MnPtAs in F4̄3m by r²SCAN (remark: without LO-TO splitting) -> top optical phonon 198 cm-1
SiC in P3m1 by GGA-PBE -> density 3.052 g/cm³, mean distance to the nearest neighbour 1.807 Å, lattice constant a 3.099 Å, lattice constant c 7.869 Å, mean distance from the C site to its 4 nearest neighbours 1.857 Å; vs experimental value: SiC (phase not stated): density = 3.21 g/cm³ (pore-free)
cubic antiperovskite Li₃OBr by SevenNet-0 (machine-learned potential) -> volume 12.8 Å³/atom; vs experimental value: volume = 13.35 Å³/atom (diffraction)
WCrO4 in Immm by GGA-PBE -> largest spin moment on one atom 2.668 μB